Simulation summary

Formula & Space group & System & Functional & Remark & Phonon-induced electrical resistivity parallel to the basal plane at 300 K [uOhm cm] & Phonon-limited electrical resistivity ρ$_{c}$ at 300 K [uOhm cm] & Electron-phonon coupling strength λ & Mean free path of electrons at 300 K [nm] & expt. \\
\hline
hexagonal Au1 Ge1 Lu1 & P6$_{3}$mc & at p = 4 GPa & DFT (PBEsol) & doubtful & 50.13 & 116.5 & 0.162 & 18.97 & Au1 Ge1 Lu1 (P63mc) at ambient pressure: resistivity 90 μΩ cm (polycrystal, 300 K) \\
bcc elemental rubidium & - & +0.8% isotropic strain within the (001) plane & r2SCAN meta-GGA & doubtful: the k-mesh, or the interpolation on it, may be too coarse & 4.965 & 4.984 & 0.097 & 53.48 & unstrained Rb (Im-3m): resistivity 12.1 μΩ cm (293 K); unstrained Rb (bcc, Im-3m): resistivity 12.5 μΩ cm (293.15 K) \\
rocksalt scandium monoarsenide & - & -2% isotropic strain within the (001) plane & r2SCAN meta-GGA & - & 14.26 & 16.91 & 0.101 & 32.90 & unstrained ScAs (Fm-3m): resistivity 219 μΩ cm (powder, 300 K, four-lead) \\
fluorite-type AuIn$_{2}$ & - & -1% uniaxial deformation along [001] & r2SCAN meta-GGA & - & 7.786 & 8.018 & 0.412 & 15.11 & unstrained AuIn2 (Fm-3m): resistivity 6.3 μΩ cm (273 K) \\